First-principles data

compound  symmetry  case  theory  remark  result  measured
BiNa3  Fm-3m, no. 225  -  GGA-PBE  -  volume 28.5 Å³/atom  -
NdO3Y  P3m1, no. 156  at 2 GPa  GGA-PBE  -  lattice constant a 3.726 Å; lattice constant c 5.959 Å; density 6.517 g/cm³; mean distance to the nearest neighbour 2.315 Å; shortest distance from Y to its first shell of neighbours 2.216 Å; longest distance from Y to its first shell of neighbours 2.277 Å  -
Ba2YbSbO6  Fm-3m  -  GGA-PBE  -  volume 15.1 Å³/atom  volume 14.65 Å³/atom (diffraction)
AuAg3In  R3m  +1.5% biaxial strain in the (0001) plane, other dimensions held  WC  doubtful  density of states within about 0.2 eV of the Fermi level 0.325 states/eV per atom  -
1T-Se2Ti  -  -  optB88-vdW  -  lowest optical phonon at the zone centre (negative if imaginary) 125.7 cm⁻¹  -
Mg4O8PbSi  F-43m, no. 216  +3% equibiaxial strain in (111)  GGA-PBE  doubtful  hole mass (harmonic mean over directions) 2.403 m_e  -
AlB7N8  Imm2  at 2 GPa  LDA  -  volume 8.6 Å³/atom  -
GeO8Si2Ti  P3m1, no. 156  at 10 GPa  HSEsol  -  theoretical smallest direct gap 6.365 eV  -
CuNaSe  P4/nmm, no. 129  uniaxial strain ∥ [110]: +1%  LDA  -  volume 17.8 Å³/atom  unstrained CuNaSe (P4/nmm): volume 19.11 Å³/atom (diffraction)
Ge4SiSn  C2, no. 5  shear strain of +1.8% between the [100] and [010] directions  GFN1-xTB (tight binding)  -  energy relative to the unstrained cell 1.032 meV/atom; shear stress 0.819 GPa  -
O6ScTi2Y  R32, no. 155  at 4.5 GPa  GGA-PBEsol  -  lattice constant a 5.425 Å; lattice constant c 12.65 Å; density 5.030 g/cm³; mean distance to the nearest neighbour 2.003 Å  -
Nb2Pd3Se8  Pbam, no. 55  -  HSE06@PBE  -  theoretical band gap 1.05 eV  -
zinc-blende SiGe  F-43m  +1.6% biaxial strain in the (110) plane  GGA-PBE  -  theoretical band gap 0.46 eV  Si0.5Ge0.5 (alloy, amorphous): optical gap 1.45 eV (film, hydrogenated a-Si,Ge:H, about 50 at.% Ge, glow discharge, Tauc plot)
BrPTi  P-6m2, no. 187  -1.5% equibiaxial strain in (0001)  vdW-DF2  -  volume 25.0 Å³/atom  -
CMo4N3Ti8  P-3m1, no. 164  at 16 GPa  GGA-PBE  -  density of states within about 0.4 eV of the Fermi level 0.827 states/eV per atom  -
GaInSe2  R3m, no. 160  -  PBE+D3  -  energy of formation -0.58 eV/atom  -
antiperovskite Ca3OPb  Pm-3m, no. 221  -  SevenNet-0 (machine-learned potential)  -  volume 23.3 Å³/atom  volume 22.77 Å³/atom (diffraction)
HP3-S2Si  -  +0.75% equibiaxial strain in (001)  PBEsol0  -  theoretical smallest direct gap 4.516 eV  -
GeSe2Sn  -  two-dimensional (2D) nanosheet, +3.6% in-plane biaxial strain  GLLB-SC  -  mean electron mass 0.29 m_e  -
H2Na2OS  Pm, no. 6  uniaxial strain ∥ [001]: -0.8%  PET-OMAD-S (machine-learned potential)  -  volume 14.1 Å³/atom  -
As2Ga3P  Cm, no. 8  Cm chemical order, 44% hetero-pairs  PBE0@PBE  -  theoretical band gap 2.26 eV  -
AlB3N4  Imm2, no. 44  at 6 GPa  PBE+D3(BJ)  -  volume 9.1 Å³/atom  -
Al4CoMnNi4  P4mm, no. 99  -  SevenNet-0 (machine-learned potential)  without LO-TO splitting  top optical phonon 326 cm-1  -
Ga2NP  P-6m2, no. 187  -  optB88-vdW  doubtful  density of states within about 0.2 eV of the Fermi level 0.103 states/eV per atom  -